First-principles data

Task: estimate the HSEsol result for W<sub>2</sub>V<sub>2</sub>Ge<sub>3</sub>Si<sub>5</sub> (P4mm, no. 99).
Answer: mean atomic volume 13.3 Å^3/atom

Q: What does PET-OMat-S (machine-learned potential) give for Hf<sub>2</sub>Ta<sub>3</sub>Pt (R-3m, no. 166)?
A: The G<sub>VRH</sub> is 52.95 GPa, the Young's modulus (Voigt–Reuss–Hill average) is 143.2 GPa, the C<sub>11</sub> is 217.2 GPa, the C<sub>12</sub> is 109.2 GPa, the C<sub>13</sub> is 141.8 GPa and the C<sub>33</sub> is 248.7 GPa.

Task: estimate the HSE06 result for SrPbCl<sub>2</sub>I<sub>2</sub> (P-1, no. 2).
Answer: computed direct band gap 3.946 eV

Q: What does PET-OMat-S+D3(BJ) (machine-learned potential) give for GaCl (gallium(I) chloride) (Cmcm, no. 63) (+1.6% uniaxial strain along [001]) (remark: doubtful: it relaxed to a cell whose proportions differ from the given one's by over 8%; without LO-TO splitting)?
A: The highest phonon wavenumber at q = 0 (without LO–TO splitting) is 308 cm-1.

Q: What does LDA give for powellite (calcium molybdenum oxide) (+2% biaxial strain in the (001) plane)?
A: The mean atomic volume is 12.6 Å^3/atom.
Experiment gives unstrained CaMoO4 (I41/a) a volume of 12.98 Å³/atom (diffraction).

Task: estimate the GGA-PBEsol result for GaAl5P6 (P-4m2) (at 2 GPa).
Answer: mean atomic volume 20.0 Å^3/atom

Q: What does GGA-PBEsol give for LuRhAu<sub>2</sub> (P4/mmm, no. 123)?
A: The mean atomic volume is 17.1 Å^3/atom.

Task: estimate the HSE06 result for LuAlTa2O8 (Imm2).
Answer: B<sub>0</sub> 216 GPa

Task: estimate the r²SCAN result for RhMn (R-3m, no. 166) (remark: not the ground state; doubtful).
Answer: mean atomic volume 12.2 Å^3/atom
In experiments on RhMn (Pm-3m), the volume is 14.20 Å³/atom (diffraction).

Q: What does r²SCAN give for Rb<sub>2</sub>Na<sub>2</sub>HgAs<sub>2</sub> (R-3m, no. 166) (remark: without LO-TO splitting)?
A: The highest phonon wavenumber at q = 0 (without LO–TO splitting) is 238 cm-1.

Q: What does TASK give for ordered Rb<sub>1.5</sub>K<sub>0.5</sub>Te (P-4m2, no. 115)?
A: The effective mass of electrons is 0.39 m₀.

Q: What does GGA-PBEsol give for SrMn2Sb2 (I4/mmm) (at 0.5 GPa)?
A: The net magnetization is 0.00 μB per atom.

Q: What does HISS give for Ti4Al (I4/m) (on the lattice of Zr4Al)?
A: The near-Fermi-level density of states (DOS, window half-width ≈ 0.2 eV) is 0.595 states/eV per atom, the spin polarization near the Fermi level is -47.64 % and the largest on-site spin moment is 1.082 Bohr magnetons.

Task: estimate the PET-OMat-S (machine-learned potential) result for Rb<sub>4</sub>Li<sub>2</sub>BiSb (Amm2, no. 38).
Answer: mean atomic volume 41.5 Å^3/atom

Q: What does LDA give for ordered In<sub>0.25</sub>Ga<sub>0.75</sub>P (P-43m, no. 215) (on the lattice of InGa3As4)?
A: The computed bandgap energy is 0.34 eV.

Q: What does r²SCAN give for RbSbTe<sub>2</sub> (R3m, no. 160)?
A: The crystallographic density D<sub>x</sub> is 5.074 g/cm3, the mean nearest-neighbor separation is 3.249 Å, the length of lattice vector a is 4.500 Å, the c-axis length is 25.88 Å and the mean distance d<sub>avg</sub> of the 6 nearest atoms from the Rb site is 3.680 Å.

Task: estimate the HSE06 result for HfCoGe<sub>2</sub> (P4/nmm, no. 129).
Answer: mean atomic volume 15.6 Å^3/atom

Task: estimate the MACE-MPA-0 (machine-learned potential) result for Sn<sub>4</sub>Si<sub>3</sub>C (P3m1, no. 156) (+0.75% biaxial strain in the (0001) plane).
Answer: mean atomic volume 25.0 Å^3/atom

Task: estimate the HSE06 result for Sc<sub>2</sub>FeCuCo<sub>4</sub>C<sub>2</sub> (I4/mmm, no. 139).
Answer: near-Fermi-level density of states (DOS, window half-width ≈ 0.2 eV) 0.381 states/eV per atom

Q: What does MVS give for CdHgZn<sub>2</sub>Se<sub>4</sub> (Amm2, no. 38)?
A: The effective mass of electrons is 0.14 m₀.

Task: estimate the r²SCAN result for Ni2AuCu (Cmmm).
Answer: net magnetization 0.29 μB per atom

Q: What does GGA-PBEsol give for Zr<sub>3</sub>Ag<sub>2</sub>AuAl<sub>3</sub> (P-62m, no. 189) (on the lattice of Zr3Rh2AuAl3)?
A: The near-Fermi-level density of states (DOS, window half-width ≈ 0.2 eV) is 0.556 states/eV per atom.

Task: estimate the r²SCAN result for Ba<sub>2</sub>Al<sub>2</sub>O<sub>5</sub> (C2/m, no. 12).
Answer: computed bandgap energy 4.18 eV

Task: estimate the LDA result for Zn7Al (Fm-3m).
Answer: mean atomic volume 13.8 Å^3/atom

Task: estimate the HSE06 result for rutile tin(IV) oxide (-3% uniaxial strain along [001]).
Answer: mean atomic volume 11.9 Å^3/atom
Experiment gives unstrained SnO2 (P42/mnm) a volume of 11.91 Å³/atom (diffraction).

Q: What does HSE06 give for In<sub>2</sub>Al<sub>4</sub>N<sub>3</sub>As<sub>3</sub> (P3m1, no. 156)?
A: The near-Fermi-level density of states (DOS, window half-width ≈ 0.4 eV) is 0.049 states/eV per atom, the G<sub>VRH</sub> is 37.44 GPa, the Young's modulus (Voigt–Reuss–Hill average) is 99.69 GPa, the C<sub>11</sub> is 138.2 GPa, the C<sub>12</sub> is 75.67 GPa and the C<sub>13</sub> is 64.36 GPa.

Task: estimate the r²SCAN result for α-gallium sesquioxide (R-3c, no. 167) (+1% biaxial strain in the (10-10) plane).
Answer: c-axis length 13.61 Å, crystallographic density D<sub>x</sub> 6.332 g/cm3, mean nearest-neighbor separation 1.934 Å, shortest Ga–neighbor distance in the first coordination shell 1.932 Å, maximum distance from Ga to its first-shell neighbors 2.096 Å and lattice strain perpendicular to the (10-10) planes -0.796 %
Experimentally, unstrained Ga2O3 (corundum, R-3c) has a = 4.982, c = 13.439 Å and a density of 6.44 g/cm³ (calculated from unit cell).

Task: estimate the r2SCAN+D3(BJ) result for Ga<sub>5</sub>Al<sub>3</sub>TeSe<sub>7</sub> (P3m1, no. 156) (-0.75% biaxial strain in the (0001) plane).
Answer: mean atomic volume 25.1 Å^3/atom

Q: What does r²SCAN give for Y<sub>2</sub>Si<sub>2</sub>O<sub>7</sub> (YPS) (C2/m, no. 12) (on the lattice of Sc2Si2O7)?
A: The computed direct band gap is 5.888 eV.

Q: What does r²SCAN give for BaAl<sub>2</sub>Se<sub>4</sub> (I422, no. 97)?
A: The E<sub>f</sub> is -1.52 eV atom⁻¹.

Q: What does r2SCAN+SOC give for Ba<sub>2</sub>ZnNAs (P2<sub>1</sub>/m, no. 11) (remark: doubtful: it includes the strain energy of another functional's geometry)?
A: The E<sub>f</sub> is -0.94 eV atom⁻¹.

Task: estimate the r²SCAN result for Pb3SnSeS3 (Cm).
Answer: E<sub>f</sub> -0.61 eV atom⁻¹